Comparing methods with experiment: formation energy

B3 AlSb. Experiment gives -50.2 kJ/mol, or -0.26 eV/atom (formation enthalpy), -50.4 kJ/mol, or -0.261 eV per atom (formation enthalpy) and -50.4 kJ/mol, or -0.2612 eV/atom (formation enthalpy, 298 K, tabulated standard enthalpy). Calculations give -0.27 eV/atom with r2SCAN meta-GGA, -0.116 eV/atom with DFT (PBEsol) and -0.198 eV/atom with DFT-LDA.

NaClO4·H2O (C2/c). Experiment gives -678 kJ/mol for NaClO4(H2O), or -0.781 eV/atom (formation enthalpy, monoclinic, 298 K). Calculations give -0.781 eV/atom with r2SCAN meta-GGA and -0.823 eV/atom with r2SCAN+rVV10.

YPb3 (Pm-3m). Measurements give -112.1 kJ/mol, or -0.2905 eV/atom (formation enthalpy, direct isoperibol calorimetry). Calculations give -0.302 eV/atom with DFT (PBE), -0.425 eV/atom with DFT-LDA and -0.366 eV/atom with r2SCAN meta-GGA.

rock-salt SnTe. Measurements give -61.2 kJ/mol, or -0.317 eV/atom (formation enthalpy, NaCl structure (B1), 298 K). Calculations give -0.274 eV/atom with HSE06 hybrid DFT, -0.285 eV/atom with DFT (PBEsol) and -0.289 eV/atom with DFT (PBE).

C15 ScAl2 (Fd-3m). Measurements give -141.6 kJ/mol, or -0.4892 eV/atom (formation enthalpy, reaction calorimetry). Calculations give -0.531 eV/atom with r2SCAN meta-GGA, -0.487 eV/atom with DFT (PBE) and -0.493 eV/atom with DFT (PBEsol).

low-temperature monoclinic BiPO4. Measurements give -1173 kJ/mol, or -2.026 eV/atom (formation enthalpy, monoclinic). Calculations give -2.007 eV/atom with DFT (PBEsol), -1.964 eV/atom with HSE06 hybrid DFT and -2.089 eV/atom with r2SCAN meta-GGA.

pyrite CoS2. Experiment gives -140.2 kJ/mol, or -0.48423 eV/atom (formation enthalpy, 298 K) and -153 kJ/mol, or -0.529 eV per atom (formation enthalpy). Calculations give -0.602 eV/atom with DFT-LDA, -0.492 eV/atom with HSE06 hybrid DFT and -0.365 eV/atom with DFT (PBE).

zirconolite (CaZrTi2O7) (C2/c). In the lab it is -3713.8 kJ/mol, or -3.4992 eV/atom (formation enthalpy, zirconolite, 298.15 K, oxide melt solution calorimetry). Calculations give -3.498 eV/atom with r2SCAN meta-GGA.